{"formula": "KNbO3", "sg": "Amm2", "case": "+2.4% biaxial strain in the (001) plane, other dimensions held", "xc": "HSE06", "calculated lowest direct bandgap [eV]": 4.351}
{"formula": "CdGeBi2", "sg": "I-42d", "case": "in the CdPbBi2 lattice", "xc": "r²SCAN+SOC", "density of electronic states g(E) within roughly 0.2 eV on either side of the Fermi level [states/eV per atom]": 0.200}
{"formula": "Ti2CrH2", "sg": "I4/mmm", "xc": "SevenNet-l3i5 (machine-learned potential)", "remark": "without LO-TO splitting", "highest Γ-point phonon frequency [cm^-1]": 1648}
{"formula": "Ti3S5Se", "sg": "P3m1", "xc": "r²SCAN+rVV10", "remark": "doubtful: it includes the strain energy of another functional's geometry", "formation energy from the elements [eV/atom]": -1.4}
{"formula": "CuAu-ordered CuAlSe2", "case": "under uniaxial strain of +0.8% in the [110] direction", "xc": "vdW-DF-cx", "average volume per atom [Å³ per atom]": 21, "measured": "unstrained CuAlSe2 (I-42d): volume = 21.54 Å³/atom (diffraction)"}
{"formula": "Pt4NiAu", "sg": "P4/mmm", "xc": "PBEsol", "net magnetization [μ_B/atom]": 0.2}
{"formula": "solid hydrogen peroxide (HO)", "case": "biaxial ε_∥ = +0.8%, (110) plane", "xc": "HSE06+D3", "lowest zone-center optical phonon frequency (negative if imaginary) [cm^-1]": 89.04}
{"formula": "Ta5TiCN5", "sg": "P3m1", "xc": "SevenNet-0 (machine-learned potential)", "bulk elastic modulus [GPa]": 305}
{"formula": "ordered Cu3In0.5Ga0.5", "sg": "P-6m2", "xc": "PBEsol", "lowest zone-center optical phonon frequency (negative if imaginary) [cm^-1]": 92.86, "ab-plane electron-phonon resistivity at room temperature [μΩ·cm]": 6.202, "phonon contribution to the c-axis resistivity at room temperature [μΩ·cm]": 4.470, "electron-phonon mass enhancement parameter λ": 0.303, "average distance an electron travels between collisions at room temperature [nm]": 15.39}
{"formula": "SnTa2S4Se2", "sg": "C2/m", "xc": "r²SCAN+D3(BJ)", "formation energy from the elements [eV/atom]": -0.9}
{"formula": "barium hafnium zirconium oxide (Ba3HfZr2O9)", "sg": "P-3m1", "xc": "GW (G₀W₀@r²SCAN)", "calculated band gap [eV]": 4.9}
{"formula": "SrLa2Se2F4", "sg": "I4/mmm", "case": "in the SrLa2S2F4 lattice", "xc": "evGW0@PBEsol", "calculated band gap [eV]": 3.0}
{"formula": "calcium indium titanium oxide (CaIn2TiO6)", "sg": "R3", "xc": "GW (G₀W₀@HSE06)", "calculated lowest direct bandgap [eV]": 4.803}
{"formula": "Mo4Cu3Pt intermetallic", "sg": "Fmm2", "xc": "LAK", "remark": "doubtful: it includes the strain energy of another functional's geometry", "formation energy from the elements [eV/atom]": 0.1}
{"formula": "niobium molybdenum carbide (NbMo7C4)", "sg": "P3m1", "xc": "PBEsol", "longitudinal sound velocity v_l (polycrystalline) [km/s]": 7.349, "polycrystalline shear wave velocity [km/s]": 4.133, "Debye temperature from elastic constants [K]": 591.1}
{"formula": "PbMgSnSe3", "sg": "Imm2", "xc": "PBEsol", "formation energy from the elements [eV/atom]": -0.7}
{"formula": "Ba2Ca2P2O", "sg": "I4/mmm", "xc": "MACE-MPA-0 (machine-learned potential)", "remark": "without LO-TO splitting", "highest Γ-point phonon frequency [cm^-1]": 358}
{"formula": "calcium zirconium hydride (CaZrH6)", "sg": "Fm-3m", "xc": "PET-MAD-S 1.6 (machine-learned potential)", "isotropic shear modulus μ (Hill approximation) [GPa]": 11.49, "VRH Young's modulus [GPa]": 30.34, "second-order elastic constant C11 [GPa]": 84.90, "second-order elastic constant C12 [GPa]": -0.39, "second-order elastic constant C44 [GPa]": 2.70, "Poisson's ratio (Voigt–Reuss–Hill average)": 0.320}
{"formula": "TiAlAg2 intermetallic", "sg": "Cmcm", "xc": "PBEsol", "average volume per atom [Å³ per atom]": 16}
{"formula": "BaHgGa2Al intermetallic", "sg": "I-4m2", "case": "in the BaZnGa2Al lattice", "xc": "r2SCAN", "density of electronic states g(E) within roughly 0.2 eV on either side of the Fermi level [states/eV per atom]": 0.260}
{"formula": "copper gallium aluminum selenide (Cu2GaAlSe4)", "sg": "I-4", "case": "+5.4% [110]/[001] shear strain", "xc": "TASK", "calculated band gap [eV]": 1.5, "measured": "unstrained CuAl0.5Ga0.5Se2 (alloy): band gap = 2.21 eV (single crystal, 10 K, from A exciton series, wavelength-modulated reflectivity)"}
{"formula": "potassium copper telluride (KCuTe)", "sg": "P63/mmc", "xc": "PBEsol", "average volume per atom [Å³ per atom]": 28, "measured": "volume = 28.57 Å³/atom (diffraction)"}
{"formula": "Mo4InGeC2", "sg": "P-6m2", "xc": "optPBE-vdW", "density of electronic states g(E) within roughly 0.2 eV on either side of the Fermi level [states/eV per atom]": 0.556}
{"formula": "thallium silver selenide (TlAgSe)", "sg": "P4/nmm", "xc": "LDA (VWN)", "remark": "doubtful: the gap is so narrow that the bands may be inverted", "m_h* (harmonic average over directions) [m0]": 0.561}